Computed values

1. wurtzite cadmium selenide (space group P6$_3$mc, No. 186), uniaxial strain ∥ [11$\bar{2}$0]: -1.5%: DFT (PBE) (remark: without LO-TO splitting) highest Γ-point phonon frequency 175 cm-1
2. wurtzite indium antimonide, uniaxial strain ∥ [1$\bar{1}$00]: -0.75%: DFT (LDA) (remark: without LO-TO splitting) highest Γ-point phonon frequency 188 cm-1 [measured: unstrained InSb (zinc blende, F-43m): highest zone-centre phonon 180 cm⁻¹ (Raman spectroscopy)]